Simulation summary

GaI$_3$ (gallium(III) iodide), 2D form, same cell size and shape as InI$_3$ by PBEsol (remark: without LO-TO splitting) → highest-frequency Γ mode without LO–TO splitting 208 cm-1
Al4TeSe2S [P3m1], +0.75% shear strain between [1-100] and [11-20] by r2SCAN+D4 → calculated min. direct gap 1.837 eV
Ga2TeS [Ima2], +0.75% biaxial strain in the (001) plane by PBE → strain-induced change in total energy 0.379 meV atom⁻¹, average of the two in-plane principal stresses (tension taken as positive) 0.324 GPa
fcc Ca [Fm-3m], at 2 GPa by PBEsol → calculated VBM–CBM gap 0.00 eV [expt.: Ca (Fm-3m) at ambient pressure: band gap 0 eV (a metal, no gap)]